Ni in P63/mmc / r2SCAN / net magnetization 0.74 μB per atom; vs expt.: Ni (Fm-3m): saturation moment per atom = 0.606 μB (extrapolated to 0 K)
rock salt IRb, pressure: 3 GPa / rSCAN / conduction-band effective mass 0.31 m_e; vs expt.: IRb (Fm-3m) at ambient pressure: electron mass = 0.72 m_e (polaron mass, cyclotron resonance)
CNa₂O₃ in C2/m, no. 12 / PBE (remark: doubtful) / lowest zone-centre optic mode frequency (negative when imaginary) -81.84 cm⁻¹
LaO₃Sc in R3̄c, no. 167 / LDA / hole effective mass (harmonic mean over directions) 0.810 m_e
rock salt CSi / LDA / average volume per atom 8.1 Å3/atom; vs expt.: CSi (R3m): volume = 10.33 Å³/atom (diffraction)
D022 Pd₃V in I4/mmm, no. 139, fixed TaPd₃ cell / revTPSS / net magnetization 0.20 μB per atom
CoMoNiSi₃ in R3m, no. 160, (0001) biaxial strain, ε = +0.8% / PBEsol / unit-cell parameter a 3.808 Å / lattice parameter c 19.39 Å / ρ 6.092 g/cm^3 / average nearest-neighbor distance ⟨d_NN⟩ 2.341 Å / shortest Ni nearest-neighbour distance 2.334 Å / maximum distance from Ni to its first-shell neighbors 2.502 Å
ScSb in P63/mmc / PBE / ρ 4.363 g/cm^3 / average nearest-neighbor distance ⟨d_NN⟩ 2.901 Å / unit-cell parameter a 5.024 Å / lattice parameter c 5.805 Å / ⟨d_NN⟩ (Sc site, 4-fold coordination) 2.901 Å
NiSe in P4/nmm, no. 129 / rev-vdW-DF2 / ΔE_f -0.22 eV per atom; vs expt.: NiSe (phase not stated): formation enthalpy = -14.1 kcal/mol (298 K)
GeS, two-dimensional crystal / r2SCAN (remark: doubtful: it relaxed to a cell whose proportions differ from the given one's by over 8%) / ionization potential (IP) 5.35 eV
Hf₃O₈Ti in P2/m, no. 10, (100) biaxial strain, ε = -0.5% / PBE / unit-cell parameter a 4.837 Å / b-axis length 3.170 Å / lattice parameter c 9.576 Å / ρ 8.044 g/cm^3 / average nearest-neighbor distance ⟨d_NN⟩ 2.044 Å / shortest Ti nearest-neighbour distance 1.969 Å
O₁₀Ta₃V in Pm, no. 6, (100) biaxial strain, ε = +0.75% / PBEsol (remark: doubtful) / shortest Ta nearest-neighbour distance 1.862 Å / ε_⊥ (normal to the (100) plane) -0.448 %